{"formula": "Li2CuSi", "sg": "F-43m, #216", "xc": "r2SCAN", "mean atomic volume [Å³/atom]": 12.2}
{"formula": "MgCd7Te16", "sg": "P-1, #2", "xc": "perturbation theory (r2SCAN)", "electronic contribution to the dielectric constant as entered in AMSET": 12.1}
{"formula": "BaYbF4", "sg": "I41/amd, #141", "xc": "r2SCAN, quasi-harmonic to first order", "average linear CTE at room temperature (r2SCAN) [10⁻⁶/K]": 20.3, "r2SCAN Grüneisen parameter γ at room temperature": 1.89, "r2SCAN thermal pressure coefficient at room temperature [MPa/K]": 4.30}
{"formula": "AcPtPb", "sg": "P-6m2, #187", "xc": "r2SCAN+rVV10", "density ρ [g cm⁻³]": 12.71, "energy above the convex hull of competing phases [meV per atom]": 77, "cohesive energy [eV/atom]": 5.24, "N(E_F) [per eV per atom]": 0.40}
{"formula": "CsGa6Sb7", "sg": "P21", "xc": "r2SCAN+rVV10", "density ρ [g cm⁻³]": 5.35, "energy above the convex hull of competing phases [meV per atom]": 10, "cohesive energy [eV/atom]": 3.02}
{"formula": "CuO", "sg": "C2/c, #15", "case": "gap: own, wavelength: 589, thickness: 30", "expt.": "CuO (tenorite, C2/c): refractive index = 2.63 (at 589 nm, single value given for biaxial crystal), size of the birefringence = 0.54 (single crystal)", "xc": "r2SCAN+U", "theoretical energy of the absorption threshold above the fundamental gap [eV]": 0.34, "theoretical Kane energy parameter of the lowest vertical band-to-band transition [eV]": 0.00, "n(589 nm)": 3.90, "double refraction for 589 nm light": 1.753}
{"formula": "MgAlSiP3", "sg": "C222, #21", "xc": "r2SCAN", "total magnetic moment per atom [μ_B/atom]": 0.00}
{"formula": "RhPdAl2(110) slab", "sg": "Fm-3m, #225", "xc": "PBEsol", "surface energy [J m⁻²]": 1.51}
{"formula": "Sr3Mn2O7", "sg": "I4/mmm, #139", "xc": "HSE06", "theoretical minimum vertical gap between the valence and conduction bands [eV]": 2.22, "theoretical energy gap including spin-orbit interaction [eV]": 2.20}
{"formula": "Li6Zn2Ta5Sb5O30", "sg": "P1, #1", "xc": "r2SCAN", "energy above the convex hull of competing phases [meV per atom]": 38}
{"formula": "Cd3Ga2Si2P4S4", "sg": "P-4, #81", "xc": "r2SCAN", "total magnetic moment per atom [μ_B/atom]": 0.00}
{"formula": "BS", "sg": "P2/m, #10", "expt.": "BS (rhombohedral layered r-BS, R-3m): band gap = 3.1 eV (powder, 300 K, UV-visible absorption spectroscopy)", "xc": "HSE06", "theoretical energy gap [eV]": 3.56}